Computed values

| Compound | Symmetry | Case | expt. | Method | Remark | Result |
|---|---|---|---|---|---|---|
| Au2SiSe2S | Cmc2_1 | - | - | MACE-MPA-0 (machine-learned potential) | doubtful: it relaxed to a cell whose proportions differ from the given one's by over 8% | cell volume per atom 30.1 Å³ per atom |
| Na4CuBr5 (sodium copper bromide) | R3m | - | - | HSE | - | calculated direct band gap 2.943 eV |
| intermetallic Cu5Zn2Al | I4/mmm | - | - | r²SCAN | - | single-crystal elastic constant C33 156.8 GPa; single-crystal elastic constant C44 96.98 GPa; Poisson's ratio from the Hill-averaged bulk and shear moduli 0.349; polycrystalline longitudinal elastic wave velocity vl 5.055 km/s; polycrystalline transverse sound velocity 2.436 km/s; elastic Debye temperature θD 353.6 K |
| Mn3Ge (manganese germanide) | Pm-3n | - | Mn3Ge (hexagonal, breathing kagome, P63/mmc): ordered moment 2.2 μB (for Mn, 10 K, polarized neutron diffraction) | GGA-PBEsol | - | density of states within about 0.2 eV of the Fermi energy 1.499 states/eV per atom; spin polarization near the Fermi level 42.26 %; max. atomic spin moment ms 0.673 Bohr magnetons |
| LiAs3O8 | C2/m | - | - | HSE06+BSE | - | Eb (lowest direct exciton) 0.656 eV; lowest bright exciton energy 2.528 eV |
| SnCd2ZnSe4 | P1 | - | - | PET-OMAD-S+D3(BJ) (machine-learned potential) | - | formation energy -0.42 eV per atom |
| NiPtTe10 | C2/m | +1% biaxial strain in the (001) plane | - | r²SCAN | - | cell volume per atom 29.9 Å³ per atom |
| RuAlC (ruthenium aluminum carbide) | P2_1/m | - | - | BLYP | - | density of states within about 0.4 eV of the Fermi energy 0.362 states/eV per atom |
| zinc-blende CdSe | - | - | band gap 1.7 eV (sphalerite, 300 K, direct) | HSE06+D3(BJ) | - | calculated band gap Eg 1.61 eV |
| AlSiSbN4 | R3 | - | - | RPA@r²SCAN | - | formation energy -0.25 eV per atom |
| Ba3La3InO9 (barium lanthanum indium oxide) | R3 | - | - | GGA-PBEsol | - | calculated density 6.145 g/cm3; average nearest-neighbor distance 2.362 angstrom; length of lattice vector a 6.201 angstrom; unit cell dimension c 26.47 angstrom; average nearest-neighbor distance at the 6-coordinate In site 2.263 angstrom |
| Bi4Ti3O12 | I4/mmm | - | - | HSE06+D3(BJ) | - | calculated direct band gap 3.834 eV |